* CsCdAuS2 in No. 67: MS2 a 6.589 angstrom, lattice parameter b 14.219 angstrom, c-axis lattice parameter 6.020 angstrom; vs lab value: a = 6.583, b = 14.055, c = 6.037 Å (diffraction, on the paper's own axes)